La5Pt2 in C2/c, (11-1) surface by DFT (r2SCAN) → E_vac − EF 2.79 eV
Rh2HfSi in Cmcm, (021) surface by DFT (r2SCAN) → E_vac − EF 4.15 eV
CuIn2Se4 in Fd-3m, (311) surface by r2SCAN+rVV10 → E_vac − EF 5.47 eV
tetragonal ZrMo7 in #123, (211) facet by DFT-PBEsol → E_vac − EF 3.86 eV
orthorhombic LuMg2Ir in #63, (010) facet by DFT (r2SCAN) → E_vac − EF 3.08 eV
Hf2AlN MAX phase in P63/mmc, (10-11) surface by DFT (r2SCAN) → E_vac − EF 3.97 eV
tetragonal Sc4NiRh in #97, (310) facet by DFT (r2SCAN) → E_vac − EF 3.40 eV
Sc3Cu4Si4 in Immm, (114) surface by DFT (r2SCAN) → E_vac − EF 4.25 eV
rhombohedral Fe3Co3Si2 in #160, (11-20) facet by DFT (r2SCAN) → E_vac − EF 4.79 eV
rhombohedral Ag2MoCl6 in #148, (0001) facet by r2SCAN+rVV10 → E_vac − EF 6.47 eV
cubic BiPtSe in #198, (100) facet by r2SCAN+rVV10 → E_vac − EF 4.54 eV
cubic NdB6 (neodymium hexaboride) in #221, (110) facet by DFT (r2SCAN) → E_vac − EF 3.72 eV [observed: work function 3.16 eV (single crystal, (110) face, 295 K, photoemission)]
rhombohedral SrZrP2 in #166, (10-14) facet by DFT (r2SCAN) → E_vac − EF 3.80 eV
Hf2TiN in P63/mmc, (10-10) surface by DFT (r2SCAN) → E_vac − EF 3.83 eV
cubic ZrSb in #198, (110) facet by DFT (r2SCAN) → E_vac − EF 4.49 eV
orthorhombic Sc11Cu4Al9 in #65, (110) facet by DFT (r2SCAN) → E_vac − EF 3.36 eV
cubic Rh3CdB in #221, (110) facet by DFT (r2SCAN) → E_vac − EF 4.56 eV
Ba3Sn2N2 in P21/m, (20-1) surface by DFT (r2SCAN) → E_vac − EF 2.57 eV
Ti2NbBi in P42/mmc, (111) surface by DFT (LDA) → E_vac − EF 4.00 eV
monoclinic Ti6N5 in #12, (10-1) facet by DFT-PBEsol → E_vac − EF 3.07 eV
Hf2Ta2C3 in R-3m, (10-17) surface by DFT (LDA) → E_vac − EF 4.33 eV
KPb4S5 in I4/m, (100) surface by r2SCAN+rVV10 → E_vac − EF 4.61 eV
trigonal V2Mn3Al in #164, (01-12) facet by DFT (r2SCAN) → E_vac − EF 3.69 eV
indium antimonide-IV in #63, (021) facet by r2SCAN+rVV10 → E_vac − EF 4.43 eV [observed: InSb (zincblende, F-43m): work function 4.8 eV (300 K)]
HgIn4Te3 in P2/c, (010) surface by r2SCAN+rVV10 → E_vac − EF 4.25 eV
rhombohedral LiCu6 in #148, (10-11) facet by DFT (r2SCAN) → E_vac − EF 3.47 eV
tetragonal Hf4AlP in #124, (201) facet by DFT (r2SCAN) → E_vac − EF 3.67 eV
Nb3Ir in Pm-3n, (310) surface by DFT (r2SCAN) → E_vac − EF 4.06 eV
tetragonal Li2MgIn8 in #123, (113) facet by DFT (r2SCAN) → E_vac − EF 3.95 eV
orthorhombic ordered Ag2Te2.5S0.5 in #59, (101) facet by DFT (r2SCAN) → E_vac − EF 5.22 eV
tetragonal TaRu2 in #139, (103) facet by DFT (r2SCAN) → E_vac − EF 4.67 eV
rhombohedral HfTi2N2 in #166, (01-15) facet by DFT (r2SCAN) → E_vac − EF 3.26 eV